{"formula": "tetragonal Cd2Cu4MnTi6", "sg": "No. 139", "xc": "r2SCAN", "remark": "the magnetic order is undecided", "maximum magnetic moment on an individual atom [Bohr magnetons]": 0.67, "magnetic polarization J [T]": 0.11, "magnitude of the spin polarisation P at the Fermi energy [%]": 30, "min(E_non-FM) − EFM [meV per magnetic atom]": 3}
{"formula": "triclinic Bi10Ge4O23", "sg": "No. 1", "case": "(311)-oriented surface", "xc": "r2SCAN", "specific surface energy [J m-2]": 0.71}
{"formula": "NaGaOS", "sg": "Cmc21", "case": "(010) surface", "xc": "r2SCAN+rVV10", "specific surface energy [J m-2]": 0.34}
{"formula": "cubic Sn7Pd9Hf8", "sg": "No. 216", "xc": "r2SCAN", "formation enthalpy [eV/atom]": -0.68}
{"formula": "LaHfO3F", "sg": "Pc", "xc": "r2SCAN", "magnetization M [Bohr magnetons per atom]": 0.00}
{"formula": "orthorhombic As3S4Cl", "sg": "No. 31", "case": "substitutional Ge impurity at the As site", "xc": "the study of a defect (r2SCAN+rVV10, against HSE06's band edges)", "dopant formation energy at mid-gap [eV]": 1.08}
{"formula": "CoTeSe", "sg": "P213", "xc": "r2SCAN", "magnetization M [Bohr magnetons per atom]": 0.33}
{"formula": "monoclinic Ta4Cu2O11", "sg": "No. 15", "case": "(10-1)-oriented surface", "xc": "r2SCAN+U", "specific surface energy [J m-2]": 1.09}
{"formula": "tetragonal MnLi31O8SeCl15", "sg": "No. 99", "xc": "PBE0", "remark": "the magnetic order is undecided", "magnetization M [Bohr magnetons per atom]": 0.09}
{"formula": "hexagonal W4V2B2C5", "sg": "No. 187", "xc": "r2SCAN", "V/N [Å^3/atom]": 9.6}
{"formula": "monoclinic ordered PdTe1.5S0.5", "sg": "No. 4", "xc": "r2SCAN+rVV10", "theoretical density [g cm⁻³]": 6.95, "energy above the convex hull of competing phases [meV per atom]": 72, "cohesive energy per atom [eV/atom]": 3.52}
{"formula": "orthorhombic Ti4Pb5O13", "sg": "No. 59", "xc": "r2SCAN+rVV10", "percentage area of the main crystallographic form in the equilibrium habit [%]": 49, "sphericity Ψ of the equilibrium particle shape": 0.82}
{"formula": "V5B12", "sg": "C2/m", "xc": "r2SCAN", "V/N [Å^3/atom]": 7.7}
{"formula": "BeWN2", "sg": "P63mc", "case": "(20-21) surface", "xc": "r2SCAN", "remark": "may be polar", "specific surface energy [J m-2]": 2.63}
{"formula": "orthorhombic ordered CoSn1.75Ge0.25", "sg": "No. 38", "xc": "r2SCAN", "theoretical density [g cm⁻³]": 8.95, "energy above the convex hull of competing phases [meV per atom]": 144, "cohesive energy per atom [eV/atom]": 3.67, "density of states at the Fermi energy [per eV per atom]": 0.31}
{"formula": "monoclinic La2N2S", "sg": "No. 15", "xc": "r2SCAN", "bulk modulus B0 [GPa]": 91}
{"formula": "orthorhombic TlAsO4", "sg": "No. 63", "xc": "r2SCAN+rVV10", "formation enthalpy [eV/atom]": -1.16}
{"formula": "monoclinic Al5AuEr6O18", "sg": "No. 4", "case": "spin-paired calculation", "xc": "r2SCAN0", "V/N [Å^3/atom]": 10.4}
{"formula": "FeB-type NiY", "xc": "r2SCAN", "magnetization M [Bohr magnetons per atom]": 0.00}
{"formula": "tetragonal AuCu15B16S32", "sg": "No. 81", "xc": "r2SCANh", "theoretical density [g cm⁻³]": 4.30}
{"formula": "rhombohedral PdTe", "sg": "No. 166", "xc": "rev-vdW-DF2", "V/N [Å^3/atom]": 23.8, "measured": "PdTe (P63/mmc): volume = 21.17 Å³/atom (diffraction)"}
{"formula": "Ba16Cu7ThHfTe7O48", "sg": "P4/mmm", "xc": "r2SCAN+U", "theoretical density [g cm⁻³]": 6.97}
{"formula": "monoclinic Li3GeBO5", "sg": "No. 14", "xc": "B3LYP", "computed energy band gap [eV]": 6.85}
{"formula": "Ca2HfTiO6", "sg": "R-3", "xc": "HSE06", "computed Eg (direct) [eV]": 5.32, "computed energy gap including spin-orbit interaction [eV]": 5.31}
{"formula": "Sr3Ru4O12", "sg": "I4/mmm", "xc": "r2SCAN", "theoretical density [g cm⁻³]": 6.07, "energy above the convex hull of competing phases [meV per atom]": 57, "cohesive energy per atom [eV/atom]": 5.21, "density of states at the Fermi energy [per eV per atom]": 0.15}
{"formula": "monoclinic In2O2F4", "sg": "No. 12", "xc": "HSE06", "computed Eg (direct) [eV]": 3.89}
{"formula": "hexagonal AgSrAs", "sg": "No. 194", "xc": "r2SCAN", "bulk modulus B0 [GPa]": 55}
{"formula": "SrRhGe3", "sg": "I4mm", "case": "(100) surface", "xc": "r2SCAN", "specific surface energy [J m-2]": 0.89}
{"formula": "Ca7Zn16SiSb16", "sg": "C2/m", "xc": "HSEsol", "formation enthalpy [eV/atom]": -0.46}
{"formula": "GaAl5O9", "sg": "P-3", "xc": "r2SCAN", "bulk modulus B0 [GPa]": 253}
{"formula": "rhombohedral MnSr4O6", "sg": "No. 167", "xc": "PBEsol", "computed Eg (direct) [eV]": 2.01}
{"formula": "rhombohedral LaAlC3N6", "sg": "No. 161", "xc": "r2SCAN", "magnetization M [Bohr magnetons per atom]": 0.00}